First-principles data

formula & symmetry & system & theory & remark & result & expt. \\
\hline
TiSiC2 & P3m1 & (11-20) surface, 9.7 Å film & HSE03 & - & computed band gap 1.5 eV & - \\
monoclinic NbSi₄W & C2/m & - & DFT-PBEsol & - & lattice constant a 8.614 Å; lattice constant b 3.228 Å; lattice constant c 6.465 Å; density 7.751 g/cm³; mean distance to the nearest neighbour 2.631 Å; β of the conventional cell 111.9 ° & - \\
monoclinic SSb₂SeTe & P2₁/m & two-dimensional structure, 2-layer-thick film & PBE+D3(BJ) & - & ionization energy 4.9 eV & - \\
trigonal CN₂NbTi₂ & P3̄m1 & - & optB88-vdW & - & computed band gap 0.0 eV & - \\
(110) aluminum arsenide surface & - & 4.1-Å-thick slab & r2SCAN+rVV10 & - & electron affinity 3.7 eV & AlAs (F-43m): electron affinity 3.5 eV (approximate value) \\
rhombohedral GeO₆SnZn₂ & R3 & - & DFT-PBE & - & hole mass (harmonic mean over directions) 2.463 m_e; shear modulus (Hill average) 37.30 GPa; Young's modulus (Hill average) 102.9 GPa; highest zone-centre vibration of the computed cell 613.6 cm⁻¹; energy of mixing from ZnSnO3 and ZnGeO3 in the R-3 structure 10.65 meV/atom; Poisson's ratio (Hill average) 0.379 & - \\
trigonal GaInSb₂ & P3m1 & tellurium-on-antimony substitution (next to 3 Ga and 1 In), x_Te = 5.56% & DFT-PBEsol & - & computed gap between filled and empty levels 0.000 eV & - \\
(100) orthorhombic Al₂As₂Ga₃P₃ surface & Imm2 & 5.9-Å-thick slab & SevenNet-l3i5 (machine-learned potential) & - & surface energy 0.8 J/m² & - \\
HfSnO4 & Cmmm & (010) surface, 13.8 Å film & SevenNet-0 (machine-learned potential) & - & surface energy 1.1 J/m² & - \\
Ru3RhAl4 & Im-3m & Cu substituting for Rh, 1 in 4 & DFT-r2SCAN & - & density of states within about 0.4 eV of the Fermi level 0.600 states/eV per atom & - \\
orthorhombic AlInN₅Y₃ & Imm2 & - & DFT-r2SCAN & - & electron effective mass 0.36 electron masses & - \\
trigonal titanium dioxide & P3₁21 & phosphorus-on-oxygen substitution, site fraction 1/18 & PBE+U & - & net spin moment of the cell 1 μB; largest spin moment on one atom 0.812 μB & - \\
(112̄0) rhombohedral In₂PSb surface & R3m & 4.4-Å-thick slab & MACE-MPA-0 (machine-learned potential) & - & surface energy 0.3 J/m² & - \\
MnIrB4 & Pmm2 & - & DFT-PBE & - & volume 9 Å³ per atom & - \\
(110) cubic lanthanum monoxide surface & Fm3̄m & 5.4-Å-thick slab & DFT-PBEsol & - & density of states within about 0.2 eV of the Fermi level 0.782 states/eV per atom & - \\
PbSnO2 & Pmma & sheet, 2 layers & r2SCAN+rVV10 & - & cleavage energy 0.4 J/m² & - \\
silicon phosphide & - & neutral silicon-on-phosphorus antisite (site 3 of 3) in a sheet, 36 atoms per supercell & SCAN & doubtful & ionization energy 5.7 eV & - \\
hexagonal Br₂ClTl₃ & P6̄m2 & - & DFT-PBEsol & - & computed widest gap near the Fermi level 1.712 eV; computed gap between filled and empty levels 1.712 eV & - \\
orthorhombic As₄Na₄SbV & I222 & - & DFT-PBE & - & hole mass (harmonic mean over directions) 1.547 m_e; shear modulus (Hill average) 9.23 GPa; Young's modulus (Hill average) 24.78 GPa; Poisson's ratio (Hill average) 0.342; longitudinal speed of sound in a polycrystal 3.370 km/s & - \\
rhombohedral InO₄ScZn & R3m & - & DFT-PBEsol & - & lattice constant a 3.400 Å; lattice constant c 26.43 Å & - \\
Se & Pm-3m & - & rev-vdW-DF2 & - & density of states within about 0.4 eV of the Fermi level 0.524 states/eV per atom & - \\
Li2SnF6 & P-31m & - & r2SCAN+D3(BJ) & - & formation energy -3.0 eV per atom & - \\
2H-SnS2 & P-3m1 & sheet, 3 layers & PBE0@PBE & - & computed smallest direct gap 3.222 eV & bulk SnS2 (P-3m1): smallest direct gap 2.88 eV (optical measurement) \\
(001) tetragonal MgO₂Zn surface & I4₁/amd & 10.6-Å-thick slab & DFT-PBE & - & electron affinity 3.0 eV & - \\